Compound  Symmetry  Functional  Result  experimental value
Ti2V3C5  R-3m  r2SCAN  ρph(300 K) along the best-conducting direction (r2SCAN) 65.55 μΩ-cm; r2SCAN electrical resistivity anisotropy ratio (max/min) 1.14; r2SCAN electron-phonon resistivity at 77 K in the Ziman approximation 7.34 μΩ-cm; phonon-limited (1/ρ)(dρ/dT) at T = 300 K from r2SCAN 0.415 % per K; τ_Drude (300 K, r2SCAN) 4.5 fs; intraband plasma energy at the r2SCAN level 3.99 eV  -
Ca₁₂N  P3̄m1  r2SCAN  ρph(300 K) along the best-conducting direction (r2SCAN) 16.13 μΩ-cm; r2SCAN electrical resistivity anisotropy ratio (max/min) 7.31; r2SCAN electron-phonon resistivity at 77 K in the Ziman approximation 3.92 μΩ-cm; phonon-limited (1/ρ)(dρ/dT) at T = 300 K from r2SCAN 0.356 % per K; τ_Drude (300 K, r2SCAN) 32.0 fs; intraband plasma energy at the r2SCAN level 2.60 eV  -
rock-salt NZr  Fm3̄m  r2SCAN  ρph(300 K) along the best-conducting direction (r2SCAN) 14.45 μΩ-cm; r2SCAN electrical resistivity anisotropy ratio (max/min) 1.00; r2SCAN electron-phonon resistivity at 77 K in the Ziman approximation 1.39 μΩ-cm; phonon-limited (1/ρ)(dρ/dT) at T = 300 K from r2SCAN 0.421 % per K; τ_Drude (300 K, r2SCAN) 4.3 fs; intraband plasma energy at the r2SCAN level 8.90 eV  NZr (Fm-3m): plasma energy 8.08 eV (film, Drude-Lorentz fit to a published dielectric function)
ScZr3C4  Pm-3m  r2SCAN  ρph(300 K) along the best-conducting direction (r2SCAN) 8.52 μΩ-cm; r2SCAN electrical resistivity anisotropy ratio (max/min) 1.00; r2SCAN electron-phonon resistivity at 77 K in the Ziman approximation 0.37 μΩ-cm; temperature coefficient of resistivity (TCR) due to electron-phonon scattering at 300 K 0.511 % per K; τ_Drude (300 K, r2SCAN) 22.7 fs; intraband plasma energy at the r2SCAN level 5.03 eV  -
BeGeTi  P6₃/mmc  r2SCAN  ρph(300 K) along the best-conducting direction (r2SCAN) 16.44 μΩ-cm; r2SCAN electrical resistivity anisotropy ratio (max/min) 1.16; r2SCAN electron-phonon resistivity at 77 K in the Ziman approximation 1.68 μΩ-cm; temperature coefficient of resistivity (TCR) due to electron-phonon scattering at 300 K 0.413 % per K; τ_Drude (300 K, r2SCAN) 33.8 fs; intraband plasma energy at the r2SCAN level 2.83 eV  -
ScMgCu2  Fm-3m  r2SCAN  ρph(300 K) along the best-conducting direction (r2SCAN) 13.66 μΩ-cm; r2SCAN electrical resistivity anisotropy ratio (max/min) 1.00; r2SCAN electron-phonon resistivity at 77 K in the Ziman approximation 2.45 μΩ-cm; phonon-limited (1/ρ)(dρ/dT) at T = 300 K from r2SCAN 0.356 % per K; τ_Drude (300 K, r2SCAN) 10.6 fs; intraband plasma energy at the r2SCAN level 5.81 eV  -
B₂C₂OZr₄  P3̄m1  r2SCAN  ρph(300 K) along the best-conducting direction (r2SCAN) 10.18 μΩ-cm; r2SCAN electrical resistivity anisotropy ratio (max/min) 4.64; r2SCAN electron-phonon resistivity at 77 K in the Ziman approximation 0.82 μΩ-cm; phonon-limited (1/ρ)(dρ/dT) at T = 300 K from r2SCAN 0.469 % per K; τ_Drude (300 K, r2SCAN) 20.6 fs; intraband plasma energy at the r2SCAN level 4.15 eV  -
BC₂Si  P4̄m2  r2SCAN  ρph(300 K) along the best-conducting direction (r2SCAN) 10.50 μΩ-cm; r2SCAN electrical resistivity anisotropy ratio (max/min) 1.39; r2SCAN electron-phonon resistivity at 77 K in the Ziman approximation 0.50 μΩ-cm; phonon-limited (1/ρ)(dρ/dT) at T = 300 K from r2SCAN 0.596 % per K; τ_Drude (300 K, r2SCAN) 10.0 fs; intraband plasma energy at the r2SCAN level 6.50 eV  -
Ag₅Pd₄Sm  P4/mmm  r2SCAN  ρph(300 K) along the best-conducting direction (r2SCAN) 5.95 μΩ-cm; r2SCAN electrical resistivity anisotropy ratio (max/min) 2.72; r2SCAN electron-phonon resistivity at 77 K in the Ziman approximation 1.43 μΩ-cm; phonon-limited (1/ρ)(dρ/dT) at T = 300 K from r2SCAN 0.349 % per K; τ_Drude (300 K, r2SCAN) 33.2 fs; intraband plasma energy at the r2SCAN level 4.42 eV  -
Dy2PbN  P63/mmc  r2SCAN  ρph(300 K) along the best-conducting direction (r2SCAN) 19.00 μΩ-cm  -
Bi₃Lu₂Sm  P3̄m1  r2SCAN  ρph(300 K) along the best-conducting direction (r2SCAN) 25.72 μΩ-cm; r2SCAN electrical resistivity anisotropy ratio (max/min) 1.00; r2SCAN electron-phonon resistivity at 77 K in the Ziman approximation 5.04 μΩ-cm; phonon-limited (1/ρ)(dρ/dT) at T = 300 K from r2SCAN 0.347 % per K; τ_Drude (300 K, r2SCAN) 37.4 fs; intraband plasma energy at the r2SCAN level 2.25 eV  -
Li2PdAg2  R-3m  r2SCAN  ρph(300 K) along the best-conducting direction (r2SCAN) 2.61 μΩ-cm; r2SCAN electrical resistivity anisotropy ratio (max/min) 5.82; r2SCAN electron-phonon resistivity at 77 K in the Ziman approximation 0.61 μΩ-cm; phonon-limited (1/ρ)(dρ/dT) at T = 300 K from r2SCAN 0.368 % per K; τ_Drude(300 K) 27.3 fs; intraband plasma energy at the r2SCAN level 7.05 eV  -
Pr₄Si₅Zn₃  P6̄m2  r2SCAN  ρph(300 K) along the best-conducting direction (r2SCAN) 40.33 μΩ-cm; r2SCAN electrical resistivity anisotropy ratio (max/min) 1.02; r2SCAN electron-phonon resistivity at 77 K in the Ziman approximation 6.40 μΩ-cm; phonon-limited (1/ρ)(dρ/dT) at T = 300 K from r2SCAN 0.366 % per K; τ_Drude(300 K) 12.2 fs; intraband plasma energy at the r2SCAN level 3.13 eV  -
LuNi2Cu2Al  Cmmm  r2SCAN  ρph(300 K) along the best-conducting direction (r2SCAN) 7.52 μΩ-cm; r2SCAN electrical resistivity anisotropy ratio (max/min) 1.76; r2SCAN electron-phonon resistivity at 77 K in the Ziman approximation 1.60 μΩ-cm; phonon-limited (1/ρ)(dρ/dT) at T = 300 K from r2SCAN 0.365 % per K; τ_Drude (300 K, r2SCAN) 16.4 fs; intraband plasma energy at the r2SCAN level 5.40 eV  -
B₄CTi₃  R3̄m  r2SCAN  ρph(300 K) along the best-conducting direction (r2SCAN) 6.44 μΩ-cm; r2SCAN electrical resistivity anisotropy ratio (max/min) 1.09; r2SCAN electron-phonon resistivity at 77 K in the Ziman approximation 0.17 μΩ-cm; phonon-limited (1/ρ)(dρ/dT) at T = 300 K from r2SCAN 0.555 % per K; τ_Drude(300 K) 53.5 fs; intraband plasma energy at the r2SCAN level 3.71 eV  -
ScPtAl  Pnma  r2SCAN  ρph(300 K) along the best-conducting direction (r2SCAN) 24.87 μΩ-cm; r2SCAN electrical resistivity anisotropy ratio (max/min) 2.23; r2SCAN electron-phonon resistivity at 77 K in the Ziman approximation 5.07 μΩ-cm; temperature coefficient of resistivity (TCR) due to electron-phonon scattering at 300 K 0.365 % per K; τ_Drude (300 K, r2SCAN) 11.6 fs; intraband plasma energy at the r2SCAN level 3.71 eV  -